Simulation summary

cobalt iron silicide (Co₂FeSi) (space group Fm3̄m), -3.6% uniaxial strain parallel to [001] | DFT (PBEsol) | volume 10.6 Å3/atom
Nb-V-Au compound Nb₃VAu₃ (space group P6̄m2) | DFT (r2SCAN) (remark: not the ground state) | volume 17.7 Å3/atom
Zr-Ru-Au-Zn compound ZrRuAuZn (space group I4̄m2) | DFT (r2SCAN) | volume 16.3 Å3/atom
MgZnO2 (space group C2/m) | PET-MAD-S 1.6 (machine-learned potential) | volume 9.5 Å3/atom
Cs2BaZn2Se4 (space group C2/m) | DFT (PBEsol) | volume 32.0 Å3/atom
Zr-Ti-Au compound Zr₂TiAu (space group P4/mmm), (100) biaxial strain, ε = +1.6% | r2SCAN-L | volume 20.5 Å3/atom
lithium beryllium arsenide (LiBeAs) (space group P4/nmm) | DFT (LDA) | volume 13.7 Å3/atom; vs expt.: volume 14.57 Å³/atom (diffraction)
N₂OSi₂ (space group Cc) | DFT (r2SCAN) | volume 11.2 Å3/atom; vs expt.: N2OSi2 (Cmc21): volume 11.81 Å³/atom (diffraction)
Ba₄S₇SeSn₂ (space group P1) | optB88-vdW | volume 31.1 Å3/atom
Mg2CdZnO4 (space group P-4m2), -0.5% uniaxial strain along [001] | SevenNet-0 (machine-learned potential) | volume 13.4 Å3/atom
Ca-Au-Li compound CaAuLi (space group Imm2), 1.5 GPa | DFT (r2SCAN) | volume 21.2 Å3/atom
SSe₄Zn₅ (space group R3m), (112̄0) biaxial strain, ε = -1.2% | MACE-MPA-0+D3(BJ) (machine-learned potential) | volume 21.8 Å3/atom
γ-TiAl (space group P4/mmm), -2% uniaxial strain along [001] | hybrid DFT (HSE06) | volume 15.9 Å3/atom
Nb-V-Ni compound NbVNi₂ (space group Imma) | DFT (r2SCAN) | volume 13.1 Å3/atom
B8 MgTe | r2SCAN+SOC | volume 26.3 Å3/atom; vs expt.: MgTe (P63mc): volume 32.42 Å³/atom (diffraction)
magnesium cadmium selenide (MgCdSe₂) (space group Cm) | PET-OMAD-S (machine-learned potential) | volume 27.2 Å3/atom
AlGeP (space group P3m1) | optPBE-vdW | volume 22.0 Å3/atom
Ga4SeS5 (space group Cm) | r2SCAN+D3(BJ) | volume 20.5 Å3/atom
Al₂As₂GaInSb₂ (space group Cm), +2.4% uniaxial strain parallel to [010] | PET-MAD-S 1.6 (machine-learned potential) | volume 27.5 Å3/atom
zincblende GeSi (space group F4̄3m), +1.2% uniaxial strain parallel to [001] | DFT (LDA) | volume 20.9 Å3/atom
Ca3Ga2As4 (space group C2/c) | PET-OMat-S (machine-learned potential) | volume 24.9 Å3/atom
niobium vanadium copper germanide (NbVCu₂Ge₄) (space group P4mm) | DFT (r2SCAN) | volume 14.5 Å3/atom
Ti-Ru-Cu compound Ti₄Ru₃Cu (space group Pmmm) | DFT (PBEsol) | volume 14.1 Å3/atom
manganese titanium fluoride (MnTiF₆) (space group Fm3̄m), +1% uniaxial strain parallel to [111] | hybrid DFT (HSE06) | volume 15.8 Å3/atom
Mg2CdZnSe4 (space group Amm2) | DFT (PBEsol) | volume 25.6 Å3/atom
Al₃GaN₂Sb₂ (space group Cmm2) | HISS | volume 18.7 Å3/atom
magnesium cadmium oxide (MgCdO₂) (space group R3̄m), (0001) biaxial strain, ε = +1% | hybrid DFT (HSE06) | volume 11.4 Å3/atom
Ag₃O₄Sb (space group R3c) | MACE-MPA-0 (machine-learned potential) (remark: doubtful) | volume 16.0 Å3/atom
Pt2Te (space group P63/mmc) | r2SCAN+rVV10 | volume 19.3 Å3/atom
niobium boride (Nb₂B) (space group R3m) | DFT (r2SCAN) | volume 14.2 Å3/atom
Ta-Nb-W compound TaNb₄W (space group C2/m) | DFT (r2SCAN) | volume 17.6 Å3/atom
Sc-Zr-Mg-Zn compound Sc₈Zr₂MgZn (space group I4/mmm) | DFT (r2SCAN) | volume 23.2 Å3/atom